hexagonal KZnSb [P6_3/mmc] by r2SCAN+rVV10 → volume 30.4 Å³ per atom [lab value: volume = 31.24 Å³/atom (diffraction)]
rhombohedral Ba3Tm4O9 [R32] by r²SCAN → volume 16.3 Å³ per atom [lab value: Ba3Tm4O9 (R3): volume = 16.51 Å³/atom (diffraction)]